| compound | symmetry | system | method | calculated band gap [eV] | experiment |
|---|---|---|---|---|---|
| In2ZnRh2 | P4/mbm | (100)-oriented surface, 6.5 Å thin film | HSE06 | 0.00 | - |
| Co2FeCr | I-4m2 | (100)-oriented surface, 5.2 Å thin film | PBEsol+DMFT | 0.00 | - |
| Zr2HfN | Immm | (100)-oriented surface, 9.9 Å thin film | HSE06 | 0.00 | - |
| TiNa2O3 | C2/c | (001)-oriented surface, 7.5 Å thin film | HSE12s | 5.04 | - |
| Ga2In3As2Sb3 | I-4m2 | (100)-oriented surface, 4.4 Å thin film | HSE06 | 1.01 | - |
| MoTa2HfC3 | R3m | (11-20)-oriented surface, 7.8 Å thin film | GGA-PBEsol | 0.00 | - |
| Sn6CuLa2 | Amm2 | (010)-oriented surface, 4.5 Å thin film | HSE06 | 0.00 | - |
| BiScSr2O6 | R-3 | - | vdW-DF | 2.30 | - |
| wurtzite CdTe | P6_3mc | - | LDA | 0.53 | CdTe (P63mc): band gap = 1.47 eV (film, UV-Vis absorption) |
| AlInBP3 | Imm2 | (010)-oriented surface, 7.4 Å thin film | HSE06 | 0.36 | - |
| Al2ZnAu2 | Pmmn | (100)-oriented surface, 10.7 Å thin film | HSE06 | 0.00 | - |
| WNbTaSi6 | Fmm2 | (100)-oriented surface, 6.9 Å thin film | r2SCAN+D3(BJ)-ATM+SOC | 0.00 | - |
| MoWS4 | Pc | - | HSEsol | 1.59 | MoWS4 (alloy, P63/mmc): band gap = 1.4 eV (photoluminescence at ambient conditions) |
| HfNb2TaO8 | Pmmm | - | r²SCAN | 0.00 | - |
| SrSiV2O8 | P-3 | - | HSE06 | 4.60 | - |
| GaPtV | I4mm | (110)-oriented surface, 5.9 Å thin film | GGA-PBEsol | 0.00 | - |